Computed values

Ni₂₁Be₂B₆ (Fm3̄m, No. 225) by DFT (r2SCAN) (remark: the magnetic order is undecided) => net moment 0.08 μB per atom
K₂NaNi₃O₆ (P2/m, No. 10) by r2SCAN+U => largest atomic moment 0.86 μB, magnetisation 0.00 T, lead of parallel spins over the best other order -3 meV per magnetic atom
KSb (C2221) by HSEsol => energy of formation -0.43 eV per atom [observed: KSb (P21/c): formation enthalpy -0.4271 eV/atom (298.15 K, National Bureau of Standards selected value)]
Zr₃Si₂O₄ (I4/mmm, No. 139) by DFT (PBE) => bulk modulus 170 GPa
LiMnCoGe (F4̄3m, No. 216) by DFT (r2SCAN) => net moment 0.75 μB per atom
KLiZn₂P₂ (P3̄m1, No. 164) by DFT (r2SCAN) => energy of formation -0.58 eV per atom
europium telluride (F4̄3m, No. 216) by r2SCAN+U, with Eu²⁺ and U = 5 eV => position of the lowest empty 4f level by r2SCAN+U 10.3 eV, position of the highest filled 4f level by r2SCAN+U -0.1 eV
(0 0 1)-oriented YCBr surface (C2/m, No. 12) by r2SCAN+rVV10 => work function 4.51 eV